DFT results

α-strontium carbodiimide was studied in DFT (r2SCAN), where its ρ$_{calc}$ equals 3.18 g/cc, its decomposition energy (negative if stable) equals -416 meV atom⁻¹ and its cohesive energy E$_{c}$ equals 5.73 eV/atom.

Within an independent-particle absorption spectrum (r²SCAN+rVV10, shifted to HSE06's gap), CdCuCsI$_{6}$ (space group No. 3) is found to have a Δn(589 nm) of 0.330 and a calculated offset of the absorption edge above E$_{g}$ of 0.03 eV.

Within DFT (r2SCAN), magnesium molybdate (MgMoO$_{4}$) (space group No. 113) is found to have a ρ$_{calc}$ of 4.67 g/cc and a cohesive energy E$_{c}$ of 5.54 eV/atom.

Within PBE, of the electrons alone, indium titanate (In$_{2}$TiO$_{5}$) (space group No. 44) is found to have an index of refraction of 2.126 and a birefringence magnitude of 0.222.

K4HCl2 (space group R-3m) was studied in DFT (PBE), where its calculated band gap equals 0.00 eV.

Cs2HfF6 (space group P-3m1) was studied in hybrid DFT (HSE06), where its calculated band gap equals 9.58 eV.

Within DFT (r2SCAN), YAuSi (space group P-6m2) is found to have an E$_{form}$ of -0.91 eV/atom.

Within a constant relaxation time in r²SCAN with spin-orbit coupling, Tb$_{3}$PbLiTe$_{3}$ (space group No. 221) (temperature: 300) is found to have a S (undoped, T = 300 K) of 3 μV K⁻¹.

Within r²SCAN+rVV10, RaAc2Te3S3 (space group Pmmn) is found to have a photon-energy span of the optically clear window above the lowest-lying plasmon mode of 0.37 eV, a width of the energy window where the principal components of Re ε differ in sign of 2.21 eV, a chroma of 56, a L* of 79, an a* value of -5 and a b* (yellowness/blueness) of 56.

Al$_{2}$OsLi (space group No. 225) was studied in linear response in PBEsol, where its λ$_{ep}$ equals 0.40.

WSb2O6 (space group P21/c) was studied in r²SCAN+rVV10, where its cell volume per atom equals 13.7 Å³ per atom. In the lab, WSb2O6 (P-1) shows a volume of 14.04 Å³/atom (295 K, diffraction).

Hf3AlC2 MAX phase (space group P63/mmc) was studied in DFT (r2SCAN), where its net magnetic moment μ equals 0.00 μ_B/atom.